[r²SCAN, at 300 K with vibrations] intermetallic TmZn₂ (No. 74): r2SCAN volume at 300 K including vibrational effects = 19.08 A^3/atom [expt.: volume = 19.50 Å³/atom (diffraction)]
[r²SCAN, at 300 K with vibrations] BaCu₂SeS (No. 107): r2SCAN volume at 300 K including vibrational effects = 20.78 A^3/atom
[r²SCAN, at 300 K with vibrations] calcium lanthanum technetium silicide (CaLaTc₄Si₄) (No. 123): r2SCAN volume at 300 K including vibrational effects = 18.03 A^3/atom
[r²SCAN, at 300 K with vibrations] Tb₃Te₄Br (No. 62): r2SCAN volume at 300 K including vibrational effects = 32.27 A^3/atom
[r²SCAN, at 300 K with vibrations] CaZnSbH (No. 129): r2SCAN volume at 300 K including vibrational effects = 19.83 A^3/atom
[r²SCAN, at 300 K with vibrations] inverse perovskite lithium barium fluoride: r2SCAN volume at 300 K including vibrational effects = 13.01 A^3/atom
[r²SCAN, at 300 K with vibrations] Nb₄SnB₂S (No. 187): r2SCAN volume at 300 K including vibrational effects = 15.47 A^3/atom
[r²SCAN, at 300 K with vibrations] LuNiCd5 (Cmcm): r2SCAN volume at 300 K including vibrational effects = 20.41 A^3/atom
[r²SCAN, at 300 K with vibrations] cesium copper sulfide (CsCu₅S₃) (No. 51): r2SCAN volume at 300 K including vibrational effects = 19.25 A^3/atom [expt.: volume = 18.95 Å³/atom (diffraction)]
[r²SCAN, at 300 K with vibrations] RbAl₃P₆O₂₀ (No. 20): r2SCAN volume at 300 K including vibrational effects = 12.92 A^3/atom [expt.: volume = 12.64 Å³/atom (diffraction)]
[r²SCAN, at 300 K with vibrations] Nb₂BN (No. 63): r2SCAN volume at 300 K including vibrational effects = 11.14 A^3/atom
[r²SCAN, at 300 K with vibrations] CaAgAs (Pnma): r2SCAN volume at 300 K including vibrational effects = 21.86 A^3/atom [expt.: CaAgAs (P-62m): volume = 21.32 Å³/atom (diffraction)]
[r²SCAN, at 300 K with vibrations] dolomite-type BaSn(BO₃)₂: r2SCAN volume at 300 K including vibrational effects = 13.01 A^3/atom
[r²SCAN, at 300 K with vibrations] intermetallic Os₂TiAl (No. 225): r2SCAN volume at 300 K including vibrational effects = 14.18 A^3/atom
[r²SCAN, at 300 K with vibrations] chalcopyrite LiInS2 (I-42d): r2SCAN volume at 300 K including vibrational effects = 23.15 A^3/atom [expt.: LiInS2 (Pna21): volume = 22.43 Å³/atom (diffraction)]
[r²SCAN, at 300 K with vibrations] MgAl2S4 (I-4): r2SCAN volume at 300 K including vibrational effects = 22.33 A^3/atom [expt.: MgAl2S4 (Pnma): volume = 19.10 Å³/atom (diffraction)]